{"formula": "SrPb2SnTe3S", "sg": "Pm", "case": "[100] axis strained uniaxially by -2%", "xc": "r²SCAN", "volume [Å³/atom]": 34}
{"formula": "TiIr", "sg": "Pmma", "xc": "rVV10", "reflectance at 589 nm [%]": 57.15, "refractive index at 589 nm": 4.024, "refractive index at 193 nm": 0.966, "extinction coefficient at 193 nm": 2.418}
{"formula": "Sn3SeTe2", "sg": "I4/mmm", "xc": "WC", "remark": "without LO-TO splitting", "highest zone-center phonon [cm-1]": 106}
{"formula": "Co2P", "sg": "I4/mmm", "xc": "PBEsol+DMFT", "largest lasting moment of a d shell in the paramagnet [μB]": 0.086, "largest instantaneous moment of a d shell [μB]": 1.356, "mass enhancement of the quasiparticles": 1.381}
{"formula": "Cd2SnSiAs2Sb2", "sg": "P1", "xc": "SCAN", "remark": "doubtful: it includes the strain energy of another functional's geometry", "formation energy [eV/atom]": -0.1}
{"formula": "mixed-valence perovskite CsAuBr3", "case": "-2.4% biaxial strain in (001), no Poisson relaxation", "xc": "revTPSS", "hole mass (harmonic mean over directions) [m_e]": 0.131, "energy relative to the unstrained cell [meV/atom]": 5.713, "mean in-plane stress, positive in tension [GPa]": -1.169}
{"formula": "PuSn2", "sg": "Cmmm", "xc": "PBEsol+SOC", "calculated band gap [eV]": 0.0}
{"formula": "Ni7Co", "sg": "R-3m", "xc": "HSE", "density of states within about 0.2 eV of the Fermi level [states/eV per atom]": 0.492, "spin polarisation near the Fermi level [%]": -57.36, "largest spin moment on one atom [μB]": 2.193}
{"formula": "Sr2ZrHfO6", "sg": "P2_1/c", "xc": "r²SCAN", "electron effective mass [m_e]": 0.68}
{"formula": "ScTaRu", "sg": "Pmmm", "xc": "r²SCAN", "calculated band gap [eV]": 0.0}
{"formula": "MgAg2SnSe4", "sg": "I-42m", "case": "-0.75% biaxial strain in the (110) plane", "xc": "GGA-PBEsol", "volume [Å³/atom]": 27}
{"formula": "Hf8W", "sg": "I4/mmm", "xc": "PET-OMAD-S (machine-learned potential)", "lowest optical phonon at the zone centre (negative if imaginary) [cm⁻¹]": -53.20}
{"formula": "Nb2MnFeIr2Al2", "sg": "P-4m2", "xc": "MACE-MPA-0 (machine-learned potential)", "volume [Å³/atom]": 14}
{"formula": "Zr2Ta3NbN2", "sg": "P4mm", "xc": "r2SCAN+SOC", "volume [Å³/atom]": 15}
{"formula": "YPd4Cu2Si", "sg": "R-3m", "case": "-0.75% biaxial strain parallel to (0001)", "xc": "HSE", "density of states within about 0.2 eV of the Fermi level [states/eV per atom]": 0.362, "energy relative to the unstrained cell [meV/atom]": 1.108, "mean in-plane stress, positive in tension [GPa]": -1.676}
{"formula": "HfTiNi2Si2", "sg": "Amm2", "case": "+3% biaxial strain parallel to (001)", "xc": "MGGAC", "remark": "doubtful: the average over energy may be far from the value at the Fermi level itself, and can even change the other way", "density of states within about 0.2 eV of the Fermi level [states/eV per atom]": 0.559}
{"formula": "vysotskite (PdS)", "sg": "P42/m", "case": "+2.4% uniaxial strain along [100]", "xc": "HSE", "calculated smallest direct gap [eV]": 1.073, "energy relative to the unstrained cell [meV/atom]": 3.442, "uniaxial stress, positive in tension [GPa]": 2.761, "measured": "PdS (P42/m): band gap 1.6 eV (approximate, n-type)"}
{"formula": "WCo2", "sg": "C2/m", "xc": "GGA-PBEsol", "elastic Debye temperature [K]": 450.3}
{"formula": "monoclinic Ba2BiTaO6", "xc": "r²SCAN", "remark": "doubtful", "hole mass (harmonic mean over directions) [m_e]": 0.407}
{"formula": "C7H6N4S", "sg": "P-1", "xc": "r2SCAN+D4", "volume [Å³/atom]": 11, "measured": "volume 11.13 Å³/atom (100 K, diffraction)"}
{"formula": "Ta2GaGe", "sg": "P6_3/mmc", "xc": "r²SCAN", "density [g/cm³]": 11.64, "mean distance to the nearest neighbour [Å]": 2.592, "lattice constant a [Å]": 3.609, "lattice constant c [Å]": 12.75, "mean distance from the Ge site to its 6 nearest neighbours [Å]": 2.559}
{"formula": "Te3As4", "sg": "R-3m", "xc": "SCAN+rVV10", "density of states within about 0.2 eV of the Fermi level [states/eV per atom]": 0.096}
{"formula": "CsTlRuF6", "sg": "F-43m", "xc": "DFT-LDA", "calculated band gap [eV]": 0.0}
{"formula": "RbKS5", "sg": "Cm", "xc": "r²SCAN", "electron effective mass [m_e]": 0.96}